First-principles data

Li3CaMnAs3 [R-3] was studied in PET-OMat-S (machine-learned potential) (remark: without LO-TO splitting), where its highest Γ-point phonon frequency equals 365 cm^-1.

zirconium diselenide [P-3m1] (+2% uniaxial strain along [1-100], other dimensions held) was studied in MACE-MPA-0+D3(BJ) (machine-learned potential) (remark: without LO-TO splitting), where its highest Γ-point phonon frequency equals 223 cm^-1.

A two-dimensional (2D) nanosheet of carbon (-1% uniaxial strain in its plane, at right angles to a shortest lattice vector) was studied in LCBOP (force field) (remark: without LO-TO splitting), where its highest Γ-point phonon frequency equals 1588 cm^-1.

3R-tungsten disulphide (at 1 GPa) was studied in GFN1-xTB (tight binding) (remark: without LO-TO splitting), where its highest Γ-point phonon frequency equals 448 cm^-1. Experimentally, WS2 (P63/mmc) has a highest zone-centre phonon of 438 cm⁻¹ (at 300 K, by infrared reflectance, on a pressed pellet).

rock-salt scandium arsenide [Fm-3m] was studied in GGA-PBE (remark: without LO-TO splitting), where its highest Γ-point phonon frequency equals 232 cm^-1.

Within SevenNet-l3i5 (machine-learned potential), Co2IrSi6 [P-3m1] (remark: without LO-TO splitting) is found to have a highest Γ-point phonon frequency of 398 cm^-1.

zirconium orthosilicate [F-43m] was studied in LAK (remark: without LO-TO splitting), where its highest Γ-point phonon frequency equals 1074 cm^-1. When ZrSiO4 (zircon, tetragonal, I41/amd) is measured, the highest zone-centre phonon is 1008 cm⁻¹ (Raman spectroscopy).

ordered InAs0.5P0.5 [P-4m2] (+2% uniaxial strain along [001]) was studied in PET-OMAD-S (machine-learned potential) (remark: without LO-TO splitting), where its highest Γ-point phonon frequency equals 295 cm^-1.

Within GGA-PBEsol, GeSi11 [Pmm2] (remark: without LO-TO splitting) is found to have a highest Γ-point phonon frequency of 505 cm^-1.

Within r2SCAN+D3(BJ)-ATM, AgLaOSe [P3m1] (remark: without LO-TO splitting) is found to have a highest Γ-point phonon frequency of 295 cm^-1.

PtPbS4 [P-3m1] (on the lattice of SnPtS4) was studied in optB88-vdW (remark: without LO-TO splitting), where its highest Γ-point phonon frequency equals 317 cm^-1.

L10 AuAg [P4/mmm] (+1% biaxial strain in the (100) plane, other dimensions held) was studied in EAM (force field) (remark: without LO-TO splitting), where its highest Γ-point phonon frequency equals 148 cm^-1.

AlGaO3 [R3m] was studied in MACE-MPA-0 (machine-learned potential) (remark: without LO-TO splitting), where its highest Γ-point phonon frequency equals 731 cm^-1.

Within r²SCAN, ordered InP0.25Sb0.75 [P-4m2] (remark: without LO-TO splitting) is found to have a highest Γ-point phonon frequency of 275 cm^-1.

Within PET-MAD-S 1.6 (machine-learned potential), CaSrAsBr [P4/mmm] (remark: without LO-TO splitting) is found to have a highest Γ-point phonon frequency of 182 cm^-1.

ScBi3O6 [P3m1] was studied in SevenNet-0 (machine-learned potential) (remark: without LO-TO splitting), where its highest Γ-point phonon frequency equals 562 cm^-1.

Within SevenNet-l3i5 (machine-learned potential), IrRu2HfO8 [P2/m] (remark: without LO-TO splitting) is found to have a highest Γ-point phonon frequency of 742 cm^-1.

Within MACE-MPA-0 (machine-learned potential), ordered Cd0.5Zn0.5In2O4 [F-43m] (remark: without LO-TO splitting) is found to have a highest Γ-point phonon frequency of 596 cm^-1.

SnZrO3 [P4mm] was studied in SevenNet-l3i5 (machine-learned potential) (remark: without LO-TO splitting), where its highest Γ-point phonon frequency equals 575 cm^-1.

YFeO3 [Pm-3m] was studied in GGA-PBE (remark: without LO-TO splitting), where its highest Γ-point phonon frequency equals 699 cm^-1.

Within SevenNet-l3i5 (machine-learned potential), ordered LiCl0.2Br0.8 [I4/mmm] (remark: without LO-TO splitting) is found to have a highest Γ-point phonon frequency of 335 cm^-1.

Sn2BiNbO6 [Amm2] was studied in MACE-MPA-0 (machine-learned potential) (remark: without LO-TO splitting), where its highest Γ-point phonon frequency equals 779 cm^-1.

zinc-blende ZnSe [F-43m] (+3.6% biaxial strain in the (001) plane) was studied in GGA-PBEsol (remark: without LO-TO splitting), where its highest Γ-point phonon frequency equals 200 cm^-1. In the lab, unstrained ZnSe (zinc blende, F-43m) shows a highest zone-centre phonon of 205 cm⁻¹ (powder, 300 K, Raman scattering).

Within GGA-PBE, a two-dimensional (2D) nanosheet of AlAuSe2 (+0.75% biaxial strain in its plane) (remark: without LO-TO splitting) is found to have a highest Γ-point phonon frequency of 389 cm^-1.